With PBE, we obtain for TaNbVN3 (P3m1, trigonal) a DOS near E_F (about ±0.4 eV) of 0.146 states/eV per atom. With PET-OMat-S (machine-learned potential), we obtain for Co3NiSiGe (Pm, monoclinic) (+3% biaxial strain parallel to (010)) a strain energy per atom of 15.51 meV/atom and an avg. in-plane stress (+ = tension) of 7.089 GPa. Calculations on YAlN2 (P-6m2, hexagonal) with PBEsol yield a m_h* (harmonic average over directions) of 0.208 m_e, a modulus of rigidity (Hill average) of 53.21 GPa, a VRH Young's modulus of 143.1 GPa, an elastic stiffness coefficient c11 of 201.2 GPa and an elastic stiffness coefficient c12 of 170.3 GPa. With PBE, we obtain for In4AuSb5 (R3m, rhombohedral) (in the unit cell of In4GaSb5) an average nearest-neighbor distance ⟨d_NN⟩ of 2.824 angstrom and an average distance from the Au site to its 4 nearest neighbors of 2.745 angstrom. Calculations on VO2 (Imma, orthorhombic) (↑↓↑↓ spin stacking of (001) planes) with PBEsol yield a volume of 15.0 Å³ per atom. As measured, VO2 (P21/c) has a volume of 9.84 Å³/atom (diffraction). Calculations on SmO (Fm-3m, cubic) (P = 6 GPa) with PBE yield a magnetic moment per atom of 2.92 Bohr magnetons per atom. With r2SCAN, we obtain for RbNbF3 (Pm-3m, cubic) (P = 12 GPa) a DOS near E_F (about ±0.2 eV) of 0.968 states/eV per atom. Calculations on InGaAl2P3As (Amm2, orthorhombic) (Amm2 site ordering, fraction of unlike pairs = 50%) with PBE yield a calculated density of 3.695 g/cm3, an average nearest-neighbor distance ⟨d_NN⟩ of 2.422 angstrom, a cell length a of 8.030 angstrom, a lattice constant b of 8.027 angstrom and a length of lattice vector c of 11.33 angstrom. With PET-OMat-S (machine-learned potential), we obtain for BaZrS3 (P63/mmc, hexagonal) an elastic stiffness coefficient c11 of 74.03 GPa, an elastic stiffness coefficient c12 of 30.97 GPa, an elastic stiffness coefficient c13 of 13.17 GPa, an elastic stiffness coefficient c33 of 93.76 GPa and an elastic stiffness coefficient c44 of -9.86 GPa. With r2SCAN, we obtain for MgSnGe2Sb4 (Cm, monoclinic) a calculated density of 6.040 g/cm3, an average nearest-neighbor distance ⟨d_NN⟩ of 2.838 angstrom, a cell length a of 11.40 angstrom, a lattice constant b of 6.354 angstrom, a length of lattice vector c of 8.091 angstrom and a lattice parameter β (conventional cell) of 133.3 deg. Calculations on BaPbTi2O6 (P4/mmm, tetragonal) with HSE06 yield a calculated minimum direct band gap of 3.171 eV. Calculations on Mg (Im-3m, cubic) with PBE yield a volume of 22.8 Å³ per atom. In the lab, Mg (P63/mmc) shows a volume of 23.24 Å³/atom (diffraction). Calculations on CoPd2Si6 (I4/mmm, tetragonal) (in the unit cell of CoNi2Si6) with PW91 yield a DOS near E_F (about ±0.2 eV) of 0.111 states/eV per atom. Calculations on Re3MoO12 (P4/mmm) with PBE yield a calculated density of 6.485 g/cm3, an average nearest-neighbor distance ⟨d_NN⟩ of 1.881 angstrom, a cell length a of 5.352 angstrom, a length of lattice vector c of 7.568 angstrom and an average distance from the Re site to its 5 nearest neighbors of 1.883 angstrom. With PBE, we obtain for IrCo2 (P3m1, trigonal) (+1% strain along the [1-100] axis, no transverse cell relaxation) a DOS near E_F (about ±0.4 eV) of 1.169 states/eV per atom, a largest local spin magnetic moment μ_spin of 1.729 μ_B, a strain energy per atom of 1.621 meV/atom and an axial stress under uniaxial loading (tensile positive) of 4.264 GPa. With PET-OMat-S (machine-learned potential), we obtain for ordered Sn2.5Si1.5C (Cm, monoclinic) (remark: without LO-TO splitting) a top zone-centre optical mode of 962 cm^-1. With r2SCAN, we obtain for NbSn2S6 (P-3m1, trigonal) (in the unit cell of VSn2S6) a DOS near E_F (about ±0.2 eV) of 0.254 states/eV per atom. With LDA, we obtain for Pt2ReGa (Fm-3m, cubic) a calculated band gap of 0.00 eV. With SevenNet-0 (machine-learned potential), we obtain for rhombohedral perovskite BiAlO3 a volume of 11.3 Å³ per atom. With PBEsol, we obtain for Ti4V3MoN4 (Pmm2, orthorhombic) a formation energy from the elements of -1.18 eV/atom. With PET-MAD-S 1.6 (machine-learned potential), we obtain for TiGeSe4 (P2/m, monoclinic) (remark: doubtful: it includes the strain energy of another functional's geometry) a formation energy from the elements of -0.68 eV/atom. Calculations on CuGeO2 (P4/nmm, tetragonal) (in the unit cell of SnGeO2) with rVV10 yield a DOS near E_F (about ±0.2 eV) of 0.251 states/eV per atom, an elastic stiffness coefficient c11 of 135.1 GPa, an elastic stiffness coefficient c12 of 82.17 GPa, an elastic stiffness coefficient c13 of 1.34 GPa, an elastic stiffness coefficient c33 of 3.61 GPa and an elastic stiffness coefficient c44 of -1.93 GPa. With PBE+D3(BJ), we obtain for P4O3S3 (C2) a conduction-band effective mass of 0.63 m_e. Calculations on LiMg6InO8 (P4/mmm, tetragonal) (in the unit cell of LiMg6GaO8) with PBE (remark: doubtful) yield a m_h* (harmonic average over directions) of 1.516 m_e.